Task: estimate the GGA-PBE result for BaNi3Tl6 in Cmcm.
Answer: a-axis lattice constant 8.016 Å, b 26.70 Å and lattice parameter c 4.526 Å

Task: estimate the revTPSS result for Al2AsSb in P-4m2.
Answer: theoretical Eg 0.8 eV

Q: What does GGA-PBEsol give for Fe6PtNi in P4/mmm (+1.5% uniaxial strain along [110], other dimensions held)?
A: The density of states N(E) averaged over approximately EF ± 0.2 eV is 0.965 states/eV per atom, the spin polarization near EF is -58.62 %, the highest spin moment of any atom is 2.717 μB, the E_strained − E_unstrained is 1.903 meV/atom and the uniaxial stress σ (positive in tension) is 3.774 GPa.

Q: What does r²SCANh give for HfGeO4 in P-4m2 (on the lattice of HfTiO4)?
A: The theoretical Eg^dir is 2.151 eV.

Q: What does r²SCAN+D3(BJ) give for B2NP in P-6m2 (at 2 GPa)?
A: The CBM effective mass is 0.12 m₀.

Task: estimate the MACE-MPA-0 (machine-learned potential) result for tetragonal Nb5Ge3 (-2% biaxial strain in the (001) plane).
Answer: E_strained − E_unstrained 15.94 meV/atom and average in-plane normal stress (+ tensile, − compressive) -7.818 GPa

Task: estimate the GGA-PBEsol result for Ti3Co3Ge2Si in P-62m (+1% biaxial strain in the (0001) plane, other dimensions held).
Answer: total magnetic moment per atom 0.1 μB per atom

Q: What does r2SCAN meta-GGA give for NiNbO4 in P2/c?
A: The average distance from the Ni site to its 6 nearest neighbors is 1.948 Å.

Task: estimate the r2SCAN meta-GGA result for MgCuO2 in P-6m2 (-1% biaxial strain in the (0001) plane) (remark: doubtful: the k-mesh, or the interpolation on it, may be too coarse).
Answer: E_strained − E_unstrained 1.751 meV/atom

Q: What does GGA-PBE give for CoAg in Cmmm?
A: The DOS at EF is 1.101 states/eV per atom, the average electron speed at the Fermi level is 3.153 10⁵ m/s, the spin polarization near EF is -75.50 % and the highest spin moment of any atom is 1.915 μB.

Task: estimate the GGA-PBEsol result for cubic TlBr in Pm-3m (on the lattice of TlI).
Answer: CBM effective mass 0.23 m₀
Experiment gives unstrained TlBr (cubic, Pm-3m) an electron mass of 0.5 m_e (polaron).

Task: estimate the GW (G0W0@PBEsol) result for 4H-SiC in P63mc (at 5 GPa).
Answer: theoretical Eg^dir 4.291 eV
Measurements on SiC (3C, F-43m) at ambient pressure find a smallest direct gap of 6.0 eV (298 K).

Task: estimate the GGA-PBEsol result for Pb4GeSeTe4 in R3m (+0.8% biaxial strain in the (0001) plane).
Answer: E_strained − E_unstrained 0.748 meV/atom and average in-plane normal stress (+ tensile, − compressive) 0.529 GPa

Task: estimate the r2SCAN meta-GGA result for Ti2GeSiO8 in C2/m.
Answer: average volume per atom 10 Å³ per atom

Task: estimate the GGA-PBE result for RbVCl3 in P63/mmc (+2.25% biaxial strain in the (0001) plane, other dimensions held).
Answer: total magnetic moment per atom 0.6 μB per atom

Task: estimate the GGA-PBE result for 4H-Ge in P63/mmc.
Answer: a-axis lattice constant 4.067 Å, lattice parameter c 13.33 Å, calculated density 5.054 g/cm^3 and average nearest-neighbor distance 2.489 Å
In the lab, it shows a = 3.99, c = 13.107 Å (4-layer polytype, powder X-ray diffraction refinement). In the lab, Ge (phase not stated) shows a density of 5.33 g/cm³ (77 K).

Task: estimate the GGA-PBEsol result for W2MoO9 in P-3m1 (+3% uniaxial strain along [0001]).
Answer: average volume per atom 14 Å³ per atom

Q: What does PBEsol+D3(BJ) give for Mg2Cd4SeTe5 in Pmm2?
A: The average volume per atom is 31 Å³ per atom.

Task: estimate the r2SCAN meta-GGA result for Sn2Si3C5 in R3m.
Answer: density of states N(E) averaged over approximately EF ± 0.2 eV 0.135 states/eV per atom

Task: estimate the GGA-PBE result for SrSnO3 in Cmcm (remark: without LO-TO splitting).
Answer: highest Γ-point phonon frequency 624 cm⁻¹

Task: estimate the GGA-PBEsol result for ScAlGa2O6 in Cm (remark: doubtful).
Answer: hole effective mass mh* harmonically averaged over directions 2.265 m₀

Q: What does GGA-PBE give for AgAl in Pmmn (+1.2% biaxial strain in the (010) plane)?
A: The distance from silver to the furthest atom in its first coordination sphere is 3.136 Å and the εzz (z normal to the (010) plane) is -1.607 %.

Task: estimate the r²SCAN+D3(BJ) result for InGa2Al3P6 in P31m.
Answer: aggregate shear-wave velocity VS 3.777 km/s and Debye temperature ΘD from the average sound velocity 453.6 K

Q: What does GGA-PBEsol give for Ga2AlPAs2 in Pm (-2% biaxial strain in the (001) plane)?
A: The hole effective mass mh* harmonically averaged over directions is 0.173 m₀, the E_strained − E_unstrained is 9.551 meV/atom and the average in-plane normal stress (+ tensile, − compressive) is -3.579 GPa.

Task: estimate the PET-MAD-S 1.6 (machine-learned potential) result for RbBr2I in P4/mmm (remark: without LO-TO splitting).
Answer: highest Γ-point phonon frequency 235 cm⁻¹

Task: estimate the GGA-PBEsol result for Mo6PtAl in Pm-3 (remark: without LO-TO splitting).
Answer: highest Γ-point phonon frequency 337 cm⁻¹

Q: What does GGA-PBEsol give for Heusler MnRu2Si in Fm-3m (+3% biaxial strain in the (001) plane)?
A: The average volume per atom is 13 Å³ per atom.

Task: estimate the GGA-PBE result for a 2D sheet of MnBiSbS4.
Answer: highest spin moment of any atom 4.288 μB

Task: estimate the DFT-LDA result for CrMnB8 in C2/m (remark: doubtful: it includes the strain energy of another functional's geometry).
Answer: E_form -0.3 eV per atom

Q: What does SevenNet-l3i5 (machine-learned potential) give for CoNiSi2 in Pmn21 (-1.5% biaxial strain in the (100) plane) (remark: doubtful: it relaxed to a cell whose proportions differ from the given one's by over 8%)?
A: The average volume per atom is 12 Å³ per atom.

Task: estimate the mBJ result for CdCl2-type CoCl2.
Answer: highest spin moment of any atom 2.725 μB
Measurements on it find an ordered moment of 3 μB (rhombohedral, for Co, neutron diffraction).

Q: What does GGA-PBE give for ScCo6InN2 in P4/mmm?
A: The density of states N(E) averaged over approximately EF ± 0.2 eV is 0.598 states/eV per atom, the spin polarization near EF is -18.93 % and the highest spin moment of any atom is 0.952 μB.